DFT results

compound; symmetry; system; measured; theory; remark; result
VW₃Se₈; P3m1; -; -; PBE; -; "DOS within ~0.4 eV of E_F 0.163 states/eV per atom; near-E_F spin polarization -23.24 %; largest single-site spin moment (m_max) 1.036 μ_B"
cubic BaSnO3; Pm-3m; -1.2% biaxial strain in the (110) plane; BaSnO3 (cubic perovskite, Pm-3m): highest zone-centre phonon = 723 cm⁻¹ (single crystal, LO3 mode, flux-grown, far-IR spectroscopy); PBE; without LO-TO splitting; highest phonon wavenumber at q = 0 (without LO–TO splitting) 615 cm-1
Ta₃SiGe₄; P-43m; -; -; r2SCAN; -; DOS within ~0.2 eV of E_F 0.686 states/eV per atom
Sn₂GeSiO₈; Cmm2; -; -; PBE; -; hole effective mass m_h* harmonically averaged over directions 1.558 m_e
Ti₂ZrHfO₈; I-4; -; -; SevenNet-0+D3(BJ) (machine-learned potential); -; volume 11 Å³/atom
TiPbY₂O₆; R32; -; -; PBE; -; theoretical band-gap energy 1.4 eV
AgO₄I; I-42m; +1% biaxial strain in the (001) plane; unstrained AgO4I (I41/a): volume = 14.51 Å³/atom (diffraction); MACE-MPA-0+D3(BJ) (machine-learned potential); -; volume 16 Å³/atom
MnCd₂Te₃; Cm; +1% uniaxial strain along [010]; -; PET-OMat-S (machine-learned potential); -; volume 35 Å³/atom